DFT results

- orthorhombic Ta2Nb2AsN3 in Pmm2, (001) in-plane biaxial strain of -1.6%: PBEsol (remark: without LO-TO splitting) maximum zone-center phonon frequency (no LO-TO splitting) 547 cm⁻¹
- orthorhombic Hf3TiIn in Imm2, uniaxially strained by +3% along [100], zero transverse strain: PBEsol (remark: without LO-TO splitting) maximum zone-center phonon frequency (no LO-TO splitting) 208 cm⁻¹
- tetragonal Cd8Al in I4/mmm: SevenNet-l3i5 (machine-learned potential) (remark: without LO-TO splitting) maximum zone-center phonon frequency (no LO-TO splitting) 118 cm⁻¹
- rhombohedral CdSiF6 in R-3, (10-10) in-plane biaxial strain of +2%: SevenNet-0 (machine-learned potential) (remark: without LO-TO splitting) maximum zone-center phonon frequency (no LO-TO splitting) 670 cm⁻¹
- orthorhombic In2Se in Cmcm, in the unit cell of In2Te: PET-OMat-S (machine-learned potential) (remark: without LO-TO splitting) maximum zone-center phonon frequency (no LO-TO splitting) 102 cm⁻¹
- orthorhombic B5N3PAs in Imm2, +1.5% [001]/[100] shear strain: PBEsol (remark: without LO-TO splitting) maximum zone-center phonon frequency (no LO-TO splitting) 1022 cm⁻¹
- CoSn in P63/mmc: rVV10 (remark: without LO-TO splitting) maximum zone-center phonon frequency (no LO-TO splitting) 203 cm⁻¹
- trigonal GeTe2 in P3121: PET-MAD-S 1.6 (machine-learned potential) (remark: without LO-TO splitting) maximum zone-center phonon frequency (no LO-TO splitting) 229 cm⁻¹
- tetragonal NaCa2AsO in P4/mmm: LDA (remark: without LO-TO splitting) maximum zone-center phonon frequency (no LO-TO splitting) 478 cm⁻¹
- Ti2AlN in P63/mmc, -2% uniaxial strain along [1-100]: HSE06 (remark: without LO-TO splitting) maximum zone-center phonon frequency (no LO-TO splitting) 645 cm⁻¹
- orthorhombic CaSc2O4 in Cmcm: PBEsol (remark: without LO-TO splitting) maximum zone-center phonon frequency (no LO-TO splitting) 668 cm⁻¹
- MgAl2S4 in P-42m: HSE12 (remark: without LO-TO splitting) maximum zone-center phonon frequency (no LO-TO splitting) 500 cm⁻¹
- MgSe in R3m, +3% uniaxial strain along [1-100], other dimensions held: PBEsol (remark: without LO-TO splitting) maximum zone-center phonon frequency (no LO-TO splitting) 296 cm⁻¹
- tetragonal MgZn2S3 in I-4m2, at 1 GPa: PBEsol (remark: without LO-TO splitting) maximum zone-center phonon frequency (no LO-TO splitting) 393 cm⁻¹
- CdHg2Se2Te in Cmc21: r2SCAN (remark: without LO-TO splitting) maximum zone-center phonon frequency (no LO-TO splitting) 181 cm⁻¹
- rhombohedral InGa4PAs4 in R3m: PET-OMAD-S+D3(BJ) (machine-learned potential) (remark: without LO-TO splitting) maximum zone-center phonon frequency (no LO-TO splitting) 360 cm⁻¹
- AuIn3P2Te2 in P-4m2: PET-MAD-S 1.6 (machine-learned potential) (remark: without LO-TO splitting) maximum zone-center phonon frequency (no LO-TO splitting) 301 cm⁻¹
- SrCu2Al3 in P6/mmm: SevenNet-l3i5 (machine-learned potential) (remark: without LO-TO splitting) maximum zone-center phonon frequency (no LO-TO splitting) 334 cm⁻¹
- hexagonal RbAlPH in P63mc, (0001) in-plane biaxial strain of -1.5%: r2SCAN (remark: without LO-TO splitting) maximum zone-center phonon frequency (no LO-TO splitting) 1712 cm⁻¹
- cubic CaZrF6, (001) in-plane biaxial strain of +1.6%: PBEsol (remark: without LO-TO splitting) maximum zone-center phonon frequency (no LO-TO splitting) 604 cm⁻¹; vs measured: unstrained CaZrF6 (Fm-3m): highest zone-centre phonon = 637 cm⁻¹ (powder, 295 K, micro-Raman)
- monoclinic La4Se3SCl4 in Pm, (001) in-plane biaxial strain of -1.2%: r2SCAN (remark: without LO-TO splitting) maximum zone-center phonon frequency (no LO-TO splitting) 247 cm⁻¹
- orthorhombic Pb5Se3Te2 in Immm: PBEsol (remark: without LO-TO splitting) maximum zone-center phonon frequency (no LO-TO splitting) 137 cm⁻¹
- orthorhombic RbKAuAs in Ama2, at 1.5 GPa: r2SCAN (remark: without LO-TO splitting) maximum zone-center phonon frequency (no LO-TO splitting) 217 cm⁻¹
- orthorhombic Cd3PbSe4 in Pmmm: PET-OMat-S (machine-learned potential) (remark: without LO-TO splitting) maximum zone-center phonon frequency (no LO-TO splitting) 154 cm⁻¹